Calculated properties

PET-OMAD-S (machine-learned potential) predicts that InGa3Al2P2As4 (P1) has a V/N of 22.7 Å3/atom.

PET-OMat-S+D3(BJ) (machine-learned potential) gives vanadium trifluoride oxide (VOF3) (P2_1/c) (-0.75% isotropic strain within the (010) plane) a V/N of 13.7 Å3/atom. As measured, unstrained VOF3 (P21/c) has a volume of 13.02 Å³/atom (183 K, diffraction).